* Sc2TaBiO8 (#82): PBE0 calculated VBM–CBM gap 3.79 eV
* Au2WS4 (#111), +3% uniaxial strain along [110], other dimensions held: PBE0@PBE calculated VBM–CBM gap 2.09 eV
* BiSb3Se6, sheet, +0.75% biaxial strain in its plane: HSE06@PBE calculated VBM–CBM gap 0.96 eV
* PbSiS4 (#82), on the lattice of GeSiS4: DFT-PBEsol calculated VBM–CBM gap 0.61 eV
* GaInO3 (#194): HSEsol calculated VBM–CBM gap 2.84 eV [observed: GaInO3 (β-Ga2O3 type, C2/m): band gap = 3.3 eV (approximate)]
* SbNbCl4I4 (#47): HSEsol calculated VBM–CBM gap 0.00 eV
* Zn3S2Se (P3m1), +1.5% biaxial strain in the (0001) plane: GLLB-SC calculated VBM–CBM gap 2.57 eV
* strontium magnesium tungstate (#124): DFT-PBEsol calculated VBM–CBM gap 1.65 eV [observed: Sr2MgWO6 (I4/m): optical gap = 3.6 eV (at room temperature, from the onset of optical absorption)]
* HgBe2S2Se (#44): PW91 calculated VBM–CBM gap 1.24 eV
* rock-salt ZnO (Fm-3m), +1% biaxial strain in the (001) plane: DFT-HSE06 calculated VBM–CBM gap 2.61 eV [observed: unstrained ZnO (adamantine, P63mc): band gap = 3.3 eV (300 K)]
* CuPt-ordered In2PAs, +1.5% biaxial strain in the (0001) plane: HSE03 calculated VBM–CBM gap 0.32 eV
* HfSeTe, 2D form: DFT-HSE06 calculated VBM–CBM gap 0.83 eV